Calculated properties

- ilmenite-type MgGeO$_{3}$: HSE06 hybrid DFT electronic contribution to the dielectric constant 3.29, frequency of the lowest-lying optic mode at the zone centre 205 1/cm, highest zone-centre vibrational frequency including the LO shift 769 1/cm
- Sr$_{6}$SnO$_{8}$ (strontium tin oxide) (Fm$\bar{3}$m), (311) surface: r2SCAN meta-GGA E$_{surf}$ 1.1 J m-2
- Ti3Pd12Cd (P4/mmm): r2SCAN meta-GGA heat of formation -0.6 eV/atom
- MnFe$_{7}$P$_{8}$O$_{32}$ (Pm): r2SCAN+U incompressibility 60 GPa
- Li$_{4}$Ni$_{3}$Mn$_{3}$O$_{12}$ (lithium nickel manganese oxide) (P$\bar{1}$): r2SCAN+U mean atomic volume 9 Å^3/atom
- TiNi3Al2 (P-3m1): r2SCAN meta-GGA mean atomic volume 12 Å^3/atom
- intermetallic ZrTi$_{2}$Co (Cmcm): r2SCAN meta-GGA magnetic moment 0.0 μB/atom
- Fe3Al3Ge2 (P-1), (01-1) surface: r2SCAN meta-GGA E$_{surf}$ 1.2 J m-2
- intermetallic Rh$_{2}$MnGa (Fm$\bar{3}$m): r2SCAN meta-GGA computed electronic band gap 0.0 eV
- Ti$_{2}$Ge$_{3}$Si (C222$_{1}$), dilute P impurity: r2SCAN meta-GGA P solution enthalpy -0.71 eV, ΔH$_{sol}$(P) at saturation 0.59 eV, change in crystal volume on incorporating a single phosphorus impurity -1.1 Å³
- CaIn$_{2}$P$_{2}$ (calcium indium phosphide) (P6$_{3}$/mmc), (20$\bar{2}$1) surface: r2SCAN+rVV10 (remark: may be polar) E$_{surf}$ 1.0 J m-2
- intermetallic La$_{3}$Sn (Pm$\bar{3}$m): r2SCAN+rVV10 mean atomic volume 32 Å^3/atom; vs experiment: volume = 33.65 Å³/atom (diffraction)